Calculated properties

## ZrSSe (No. 10), two-dimensional structure, 1 ML
HSE06+D3 results
calculated energy gap: 1.3 eV
measured: ZrSSe (P-3m1): band gap 1.46 eV (single crystal, n-type, approximate)

## LaY$_{2}$RhPd$_{2}$Sn$_{3}$ (No. 38)
HSE03 results
calculated energy gap: 0.0 eV

## (010)-oriented CsClF$_{2}$ surface (No. 12), 12.1 Å thick film
HISS+SOC results
calculated energy gap: 6.2 eV

## (010)-oriented Ca$_{2}$ZrO$_{4}$ surface (No. 55), 4.9 Å thick film
r²SCAN results
calculated energy gap: 3.8 eV

## ScRhPtIn, (100) slab, about 11 Å thick, with cadmium in place of the outermost indium
r²SCAN results
calculated energy gap: 0.0 eV

## AgCuIn$_{2}$Te$_{4}$ (No. 121)
HSE06 results
calculated energy gap: 0.7 eV

## (11$\bar{2}$0)-oriented Ti$_{4}$GeC$_{2}$Bi surface (No. 187), 4.7 Å thick film
vdW-DF2 results
calculated energy gap: 0.0 eV

## KCrSeTe (No. 160)
r²SCAN results
remark: doubtful
calculated energy gap: 0.8 eV

## CsRbSe (No. 129)
HSE06 results
calculated energy gap: 2.7 eV

## Cu$_{4}$Ag$_{2}$Al$_{9}$ (No. 5)
PBEsol results
calculated energy gap: 0.0 eV

## (110)-oriented SrCa$_{3}$Ge$_{2}$ surface (No. 26), 12.8 Å thick film
HSE06 results
calculated energy gap: 0.5 eV

## (101)-oriented HfPd$_{4}$Zn$_{5}$ surface (No. 123), 9.1 Å thick film
r2SCAN+SOC results
calculated energy gap: 0.0 eV

## (100)-oriented CdZn$_{2}$SeTe$_{2}$ surface (No. 119), 6.4 Å thick film
PBEsol results
calculated energy gap: 1.3 eV

## EuCo$_{2}$P$_{2}$ (No. 139)
HISS results
calculated energy gap: 0.0 eV
measured: band gap 0 eV (a metal, no gap)

## Ir$_{3}$Ni (No. 123)
HSE06 results
calculated energy gap: 0.0 eV

## (010)-oriented Cd$_{3}$SSe$_{2}$ surface (No. 9), 19.1 Å thick film
r2SCAN+D3(BJ)-ATM+SOC results
calculated energy gap: 1.5 eV

## MnFeB3 (Cmcm), (001) surface, 5.9 Å film
HSE06 results
calculated energy gap: 0.0 eV

## (110)-oriented Ti$_{2}$MoFe surface (No. 123), 6.4 Å thick film
optPBE-vdW results
calculated energy gap: 0.0 eV

## (11$\bar{2}$0)-oriented Hf$_{3}$ZrBi$_{2}$As$_{2}$ surface (No. 156), 7.8 Å thick film
HSE06 results
calculated energy gap: 0.0 eV

## TiRhPtPd (P-1)
HISS+SOC results
calculated energy gap: 0.0 eV

## (11$\bar{2}$0)-oriented Sc$_{2}$InSe surface (No. 166), 7.3 Å thick film
r2SCAN+SOC results
calculated energy gap: 0.0 eV

## NbVIr$_{6}$ (No. 187)
HSE06 results
calculated energy gap: 0.0 eV

## TiTe$_{2}$ (No. 186)
HSE12s+SOC results
calculated energy gap: 0.0 eV
measured: TiTe2 (P-3m1): band gap 0 eV (metallic, no gap)

## Re$_{2}$STe$_{3}$ (No. 2)
HSE06+D3 results
calculated energy gap: 0.9 eV